First-principles data

- Ga$_3$PdSr (I4mm), with the lattice vectors of SrPdAl$_3$: r2SCAN+rVV10 D(E) averaged from about 0.2 eV below to about 0.2 eV above E$_F$ 0.393 states/eV per atom
- SnGeC (P3m1): PBEsol calculated band-gap energy 0.00 eV
- Ag2WSe4 (I-42m): rVV10 (remark: without LO-TO splitting) ω$_{max}$(Γ) 269 cm-1
- Fe$_3$Ti$_2$Y (P4/mmm): PBEsol second-order elastic constant C$_{33}$ 284.2 GPa, second-order elastic constant C$_{44}$ 44.36 GPa, Hill-averaged Poisson ratio 0.322, longitudinal acoustic velocity (polycrystalline average) 5.924 km/s, transverse elastic wave velocity in the polycrystal 3.034 km/s, Debye temperature from elastic constants 420.1 K
- β-W, uniaxial [110] strain of +0.5%: r2SCAN+SOC D(E) averaged from about 0.2 eV below to about 0.2 eV above E$_F$ 0.333 states/eV per atom, strain energy 0.414 meV/atom, uniaxial stress (tension positive) 1.621 GPa
- CuHf$_3$Rh$_2$ (P4/mmm): r2SCAN density 13.07 g/cc, mean nearest-neighbor separation 2.804 Å, unit-cell edge length a 3.264 Å, c 9.597 Å, average Rh-site bond length (8 nearest neighbors) 2.811 Å
- FePt2Ni (P4/mmm), -0.5% biaxial strain in the (001) plane: r2SCAN magnetic moment per atom 1.28 Bohr magnetons per atom
- Al$_2$O$_4$Zn spinel, uniaxial [111] strain of -1.5%: mBEEF volume 9.4 Å³/atom; vs measured: unstrained Al2O4Zn (Fd-3m): volume = 9.44 Å³/atom (diffraction)